Calculated properties

β-Mn2V2O7 (C2/m), -1.6% biaxial strain in the (001) plane by HSE => theoretical energy band gap 2.49 eV; vs measured: unstrained Mn2V2O7 (beta, monoclinic thortveitite-like, C2/m): band gap 1.75 eV (powder, UV-vis diffuse reflectance)
CaLa₂Ag₆ (P6/mmm, no. 191), -1.6% uniaxial strain parallel to [112̄0] by HSE => theoretical energy band gap 0.00 eV
TaZrW₂C₄ (P2/m, no. 10) by optB88-vdW => theoretical energy band gap 0.00 eV
HfSiC₂ (R3m, no. 160), uniaxial ε_[0001] = +2.25%, ε_⊥ = 0 by HSE => theoretical energy band gap 1.27 eV
La₂Cr₂CSi₂ (I4/mmm, no. 139), under 4 GPa pressure by HSE => theoretical energy band gap 0.00 eV
C₄H₅N₃O₂ (P1, no. 1), under 6 GPa pressure by BLYP+D3 => theoretical energy band gap 1.85 eV
Cu₃SbTe₄ (Fmm2, no. 42), ordered variant in I4̄ by r²SCAN => theoretical energy band gap 0.00 eV
NaCu₃Se₂ (R3̄m, no. 166) by TASK => theoretical energy band gap 0.88 eV
SrTeSe₂ (P4mm, no. 99) by HSEsol => theoretical energy band gap 0.00 eV
Ti₂VNi₃ (R3̄m, no. 166) by MS2 => theoretical energy band gap 0.00 eV
IrRuO₃ (Pm3̄m, no. 221) by r²SCAN+SOC (remark: doubtful) => theoretical energy band gap 0.00 eV
MgPb₃S₄ (C2/m, no. 12), +2% (001) biaxial strain, out-of-plane dimension fixed by TPSSh => theoretical energy band gap 1.41 eV
Fe₃Au₈ (C2/m, no. 12), opposite spins on successive (010) layers by r²SCAN => theoretical energy band gap 0.00 eV
Sr₂TiNbO₆ (Fm3̄m, no. 225) by HSE => theoretical energy band gap 0.00 eV
Hf2N2Se (P63/mmc) by DFT-LDA => theoretical energy band gap 0.47 eV
NaCaIrH₆ (P4/nmm, no. 129), biaxial ε_∥ = +0.8%, (001) plane by HSE => theoretical energy band gap 4.77 eV